Calculated properties

## tetragonal Ba₂ZnAl₇ in No. 115, Y(Ba) center, 1/8 substitution
r²SCAN results
lattice constant a: 4.497 Å
lattice constant c: 11.29 Å
mean distance from the doped site to its 16 nearest neighbours: 3.471 Å
change in volume per atom: -2.323 %

## Nb10Ga6C in P-31m, Ti substituting for Nb (site 1 of 3), 1 in 30
r²SCAN results
lattice constant a: 7.741 Å
lattice constant c: 5.256 Å
mean distance from the doped site to its 8 nearest neighbours: 2.671 Å
change in volume per atom: -0.306 %

## trigonal ZrMo₂O₈ in No. 164, Cu(Mo) center, doped with 16.7% copper
r²SCAN+D3(BJ) results
lattice constant a: 5.968 Å
lattice constant c: 5.135 Å
mean distance from the doped site to its 4 nearest neighbours: 1.815 Å
change in volume per atom: -7.846 %

## simple cubic Po
r²SCAN results
lattice constant a: 3.337 Å
density: 9.341 g/cm³
mean distance to the nearest neighbour: 3.337 Å
mean distance from Po to its 6 nearest neighbours: 3.337 Å
expt.: a = 3.36 Å (cubic), density = 9.47 g/cm³ (348 K, X-ray)

## monoclinic TiAu₄ in No. 12, Pd(Ti) center, 1/6 substitution
r²SCAN results
lattice constant a: 9.200 Å
lattice constant b: 4.002 Å
lattice constant c: 6.516 Å
mean distance from the doped site to its 12 nearest neighbours: 2.890 Å
change in volume per atom: 0.003 %

## delta-WN in No. 187, Zr(W) center, 1/18 substitution
r²SCAN results
lattice constant a: 2.866 Å
lattice constant c: 2.891 Å
mean distance from the doped site to its 6 nearest neighbours: 2.242 Å
change in volume per atom: 0.943 %

## Sc4InS2 in Cmcm
r²SCAN results
lattice constant a: 3.685 Å
lattice constant b: 12.37 Å
lattice constant c: 12.65 Å

## Heusler Co₂MnGa in No. 225, Fe(Co) center, 1/16 substitution
r²SCAN results
lattice constant a: 5.702 Å
mean distance from the doped site to its 8 nearest neighbours: 2.532 Å
change in volume per atom: 1.320 %

## orthorhombic InAlPSb in No. 25
r²SCAN results
lattice constant a: 4.251 Å
lattice constant b: 4.252 Å
lattice constant c: 18.06 Å

## V7Si in I4/mmm
r²SCAN results
lattice constant a: 4.214 Å
lattice constant c: 11.82 Å
density: 6.089 g/cm³
mean distance to the nearest neighbour: 2.555 Å
shortest distance between two atoms: 2.542 Å

## Mg2HgZnSe4 in I-42m, Be substituting for Mg, 1 in 8
r²SCAN results
lattice constant a: 5.919 Å
lattice constant c: 11.59 Å
mean distance from the doped site to its 4 nearest neighbours: 2.291 Å
change in volume per atom: -2.579 %

## hexagonal La₆ZnBi₂ in No. 189, Al(Zn) center, doped with 25% aluminum
r²SCAN results
lattice constant a: 8.779 Å
lattice constant c: 4.502 Å
mean distance from the doped site to its 6 nearest neighbours: 3.281 Å
change in volume per atom: 0.554 %

## rhombohedral BaV₃O₈ in No. 148
PBEsol results
lattice constant a: 5.006 Å
lattice constant c: 21.58 Å

## tetragonal Ca₂CoNi₃As₄ in No. 115
PBEsol results
lattice constant a: 4.051 Å
lattice constant c: 9.617 Å

## hexagonal Co₃Pd₄Ni in No. 187, Ag(Pd) center (site 2 of 2), doped with 25% silver
PBEsol results
lattice constant a: 2.655 Å
lattice constant c: 17.00 Å
mean distance from the doped site to its 12 nearest neighbours: 2.724 Å
change in volume per atom: 1.733 %

## tetragonal Sr₂SnO₄ in No. 138, Br(O) center (site 3 of 3), 1/16 substitution
r²SCAN results
lattice constant a: 5.883 Å
lattice constant c: 12.97 Å
mean distance from the doped site to its nearest neighbour: 2.740 Å
change in volume per atom: 7.165 %

## Ti2N2Se in C2/m
r²SCAN results
lattice constant a: 5.910 Å
lattice constant b: 3.414 Å
lattice constant c: 6.363 Å
density: 5.244 g/cm³
mean distance to the nearest neighbour: 2.162 Å
mean distance from Ti to its 4 nearest neighbours: 2.008 Å

## tetragonal SrCuO₂, Ti(Cu) center, 1/8 substitution
r²SCAN results
lattice constant a: 3.939 Å
lattice constant c: 3.435 Å
mean distance from the doped site to its 4 nearest neighbours: 1.926 Å
change in volume per atom: 1.294 %

## cubic Pt₇Cu in No. 225, Li(Cu) center, 1/4 substitution
r²SCAN results
lattice constant a: 7.802 Å
mean distance from the doped site to its 12 nearest neighbours: 2.755 Å
change in volume per atom: -0.116 %

## L12 ZrAl₃, Nb(Zr) center, 1/8 substitution
r²SCAN results
lattice constant a: 4.069 Å
mean distance from the doped site to its 12 nearest neighbours: 2.853 Å
change in volume per atom: -1.051 %

## Ga3Al3NAs5 in Pm
r²SCAN results
lattice constant a: 5.397 Å
lattice constant b: 3.853 Å
lattice constant c: 11.72 Å

## monoclinic Cd₂Zn₃Te₅ in No. 8, Cu(Cd) center (site 2 of 2), 1/6 substitution
r²SCAN results
lattice constant a: 14.68 Å
lattice constant b: 4.381 Å
lattice constant c: 10.81 Å
mean distance from the doped site to its 4 nearest neighbours: 2.586 Å
change in volume per atom: -2.347 %

## tetragonal Pd₂NiZn in No. 123
PBEsol results
lattice constant a: 4.240 Å
lattice constant c: 2.907 Å

## tetragonal Sn₂TiO₄ in No. 135, Lu(Ti) center, 1/4 substitution
r²SCAN results
lattice constant a: 8.528 Å
lattice constant c: 6.092 Å
mean distance from the doped site to its 6 nearest neighbours: 2.185 Å
change in volume per atom: 2.712 %

## tetragonal PbCuAsF in No. 129
r²SCAN results
lattice constant a: 3.914 Å
lattice constant c: 9.416 Å
density: 8.394 g/cm³
mean distance to the nearest neighbour: 2.486 Å
mean distance from Pb to its 4 nearest neighbours: 2.520 Å

## NaLiBe2P2 in P-3m1, Au substituting for Be, 1 in 8
r²SCAN results
lattice constant a: 3.703 Å
lattice constant c: 8.164 Å
mean distance from the doped site to its 3 nearest neighbours: 2.338 Å
change in volume per atom: 4.136 %

## monoclinic Sb₂SSeI₂ in No. 6, Br(S) center, 1/4 substitution
rVV10 results
lattice constant a: 6.250 Å
lattice constant b: 4.234 Å
lattice constant c: 7.816 Å
mean distance from the doped site to its 3 nearest neighbours: 3.044 Å
change in volume per atom: 0.934 %

## YGaN2 in P3m1
HSE06 results
lattice constant a: 3.528 Å
lattice constant c: 5.470 Å
density: 5.256 g/cm³
mean distance to the nearest neighbour: 2.022 Å
shortest distance between two atoms: 1.913 Å

## tetragonal GeO₂ in No. 87, vanadium substitutional on Ge, doped with 8.33% vanadium
r²SCAN results
lattice constant a: 9.763 Å
lattice constant c: 2.875 Å
mean distance from the doped site to its 6 nearest neighbours: 1.926 Å
change in volume per atom: 0.591 %

## trigonal ZrSSe in No. 156
r²SCAN+D3(BJ) results
lattice constant a: 3.728 Å
lattice constant c: 30.06 Å

## monoclinic As₂Se₃ in No. 14
r²SCAN+D3(BJ) results
lattice constant a: 4.336 Å
lattice constant b: 9.999 Å
lattice constant c: 12.79 Å
expt.: a = 4.284 Å (X-ray diffraction, on the paper's own axes)

## rhombohedral Ni₂AuSn₄ in No. 166, In(Au) center, 1/4 substitution
r²SCAN results
lattice constant a: 4.274 Å
lattice constant c: 26.62 Å
mean distance from the doped site to its 8 nearest neighbours: 2.905 Å
change in volume per atom: 1.818 %